Calculated properties

Pb4 S2 Se1 Te1 (P2/m), -1% (001) biaxial strain / optB88-vdW / energy relative to the unstrained cell: 1.321 meV/atom / mean in-plane stress, positive in tension: -0.715 GPa
LuScTa2O8 (P2) / MACE-MPA-0+D3(BJ) (machine-learned potential) / volume: 12.1 Å³/atom
Ba2 O6 Pb1 Ti1 (Fm3̄m) / MACE-MPA-0 (machine-learned potential) / volume: 14.6 Å³/atom
Ge2 La1 Ni2 (I4/mmm) / LDA (VWN) / density of states within about 0.2 eV of the Fermi level: 0.839 states/eV per atom
H1 I1 Li6 S2 (C2) / PBEsol (remark: without LO-TO splitting) / highest zone-center phonon frequency: 1038 cm-1
Hf1 O8 Ti1 V2 (Cm), +2.4% (010) biaxial strain / PBEsol / net magnetic moment: 0.17 μB/atom
In2GaSb3 (P3m1) / PBE / lattice constant a: 4.600 Å / lattice constant c: 11.25 Å / density: 5.352 g/cm³ / mean distance to the nearest neighbour: 2.783 Å
In3 N7 Sc4 (C2/m), uniaxially strained by +1% along [010] / PBE (remark: without LO-TO splitting) / highest zone-center phonon frequency: 562 cm-1
Ge7Si3 (R3m) / SevenNet-l3i5 (machine-learned potential) / lowest optical phonon at the zone centre (negative if imaginary): 48.50 cm⁻¹
Al3 As2 Ga3 P4 (Pmm2) / HSE06@PBE / calculated band gap: 2.00 eV
Al1 Cu2 Ga1 O4 (P3̄m1) / r²SCAN / calculated band gap: 1.68 eV; vs lab value: CuAl0.5Ga0.5O2 (alloy, R-3m): band gap 2.84 eV (optical absorption)
HfZrO4 (Pmmn), +6.75% shear strain between [100] and [001] / mBJ / calculated smallest direct gap: 5.327 eV
Ca2 Mn1 O6 V1 (P4/mmm) / SevenNet-0 (machine-learned potential) / bulk modulus: 133 GPa
Mg1 O4 Zn3 (P3m1), uniaxially strained by +4.5% along [0001], zero transverse strain / PBEsol / lowest optical phonon at the zone centre (negative if imaginary): 76.28 cm⁻¹
B2 O7 Sc2 Sr1 (R32), constrained to the BaSc₂B₂O₇ lattice / r²SCAN / mean electron effective mass: 0.62 m_e
C1 Mo4 N3 Zr8 (P3̄m1) / r²SCAN+D3(BJ)-ATM+SOC (remark: doubtful: it includes the strain energy of another functional's geometry) / formation energy: -0.63 eV/atom
KLaSn2O6 (P4/mmm), at 2.5 GPa / HSE06@PBE / calculated smallest direct gap: 3.510 eV
Cd2 I1 P1 (R3m) / PBE+D3(BJ) / volume: 31.1 Å³/atom
Au1 In2 Sn2 (I4/mmm) / optB88-vdW / lowest optical phonon at the zone centre (negative if imaginary): 30.48 cm⁻¹
La2 O6 Sc1 Ti1 (P4/mmm) / SevenNet-l3i5 (machine-learned potential) / volume: 13.0 Å³/atom
Mo2 N3 Ta1 (P6̄m2) / PBE / density of states within about 0.2 eV of the Fermi level: 0.444 states/eV per atom
Ge1 Pt1 Se1 Te1 (P4/mmm) / PET-OMat-S (machine-learned potential) / volume: 21.7 Å³/atom
In1 O6 Sr2 Ta1 (I4/m) / PBEsol / lowest optical phonon at the zone centre (negative if imaginary): -76.95 cm⁻¹ / mean electronic relative permittivity: 4.501 / long-wavelength refractive index (mean over directions): 2.122 / birefringence (extraordinary less ordinary index): 0.028
alpha-lanthanum metaborate / PBEsol (remark: doubtful) / hole mass (harmonic mean over directions): 2.176 m_e